Compound, Space group, Case, experimental value, Functional, Volume [Å3/atom]
Ge5Si3, Pmm2, +1.5% uniaxial strain along [100], -, GFN1-xTB (tight binding), 23.6
MgS, "P6₃mc, no. 186", under biaxial strain of +1.2% in the (0001) plane, unstrained MgS (Fm-3m): volume = 17.61 Å³/atom (diffraction), PBE+D3, 23.3